Crystal & Space group & Case & Theory & Remark & Result & experiment \\
\hline
MgCN₂ & #166 & ε_[0001] = -1%, uniaxial & rev-vdW-DF2 & - & V/N 10.8 Å3/atom & - \\
Zn2Pb2AsP2Sb & P1 & - & r2SCAN & - & volumetric mass density 6.264 g/cm3; ⟨dNN⟩ 2.485 angstrom; a-axis length 5.957 angstrom; lattice constant b 5.965 angstrom; c-axis lattice parameter 7.318 angstrom; average Pb-site bond length (4 nearest neighbors) 2.725 angstrom & - \\
Ba₂PtCuSb₂ & #187 & (0001)-plane biaxial strain: +3% & PBEsol & - & DOS near EF (about ±0.2 eV) 0.560 states/eV per atom; strain energy 23.26 meV/atom; half-trace of the in-plane stress tensor (compression negative) 4.085 GPa & - \\
Cd4SSe2Te & P4/mmm & - & r2SCAN & - & V/N 23.8 Å3/atom & - \\
MgSc2ZrO6 & R3 & - & SCAN & - & average electron effective mass 2.06 m_0 & - \\
Ga₂AlN₂Sb & #186 & - & HSE06+D3(BJ) & doubtful & DOS near EF (about ±0.4 eV) 0.139 states/eV per atom & - \\
W3CrO12 & Cm & at 10 GPa & r2SCAN & doubtful & average electron effective mass 1.50 m_0 & - \\
InS & #194 & - & SevenNet-l3i5+D3(BJ) (machine-learned potential) & - & V/N 26.5 Å3/atom & InS (Pnnm): volume 23.29 Å³/atom (diffraction) \\
SrCuO6I & P-31m & - & MACE-MPA-0 (machine-learned potential) & - & bulk modulus K 57 GPa & - \\
rhombohedral perovskite LaAlO₃ & - & - & MACE-MPA-0+D3(BJ) (machine-learned potential) & - & V/N 10.9 Å3/atom & volume 10.85 Å³/atom (diffraction) \\
ZrIr₂Co & #123 & - & HSE06 & - & elastic stiffness c13 202.0 GPa; elastic stiffness c33 415.1 GPa; elastic stiffness c44 186.4 GPa; Poisson's ratio (Hill) 0.255; aggregate compressional wave velocity VP 5.546 km/s; isotropic aggregate VS 3.179 km/s & - \\
CSi₇ & #121 & - & CHGNet 0.3.0 (machine-learned potential) & without LO-TO splitting & top zone-centre optical mode 553 1/cm & - \\
TiCo2Sn & P4/mmm & +1% biaxial strain in the (001) plane & PBEsol+DMFT & - & calculated energy band gap 0.00 eV & - \\
CuSi & #194 & - & RPA@r2SCAN & - & ΔE (vs. Immm phase) 408.1 meV/atom & - \\
Cs₂CuAuI₆ & #139 & - & vdW-DF-C09 & - & calculated energy band gap 0.16 eV & - \\
Fe₂Al₃Sn & #227 & - & SevenNet-l3i5 (machine-learned potential) & - & V/N 15.2 Å3/atom & - \\
HfZrSi₂C₄ & #156 & - & LDA & - & mh* (harmonic average over directions) 0.742 m_0 & - \\
Pt2Cu2Mn & R-3m & - & PBEsol+DMFT & not the ground state & long-time d-shell moment in the paramagnet (maximum over sites) 3.660 μB; largest instantaneous d-shell magnetic moment 3.795 μB & - \\
Zr₃TiO₈ & #215 & - & HSE06 & doubtful & average electron effective mass 2.49 m_0 & - \\
rutile SnO₂ & #136 & [110]–[001] shear strain: +2.25% & GW (G₀W₀@PBEsol) & - & calculated direct gap Eg,dir 2.676 eV & unstrained SnO2 (tetragonal, P42/mnm): band gap 3.6 eV \\
B₄P₃As & #121 & uniaxially strained by -3% along [001], zero transverse strain & EV93 & doubtful & direction-averaged optical dielectric constant 9.287; long-wavelength refractive index n∞ averaged over polarisation directions 3.047 & - \\
VFe₂Al & #225 & (001)-plane biaxial strain: -0.5% & PBEsol & - & V/N 11.1 Å3/atom & - \\
FeB-type HfSi & - & - & LDA & - & ΔHf -0.90 eV/atom & formation enthalpy -142.26 kJ/mol \\
Hf₃TiS₄Se₄ & #164 & - & HSE06+D3(BJ) & - & calculated direct gap Eg,dir 0.800 eV & - \\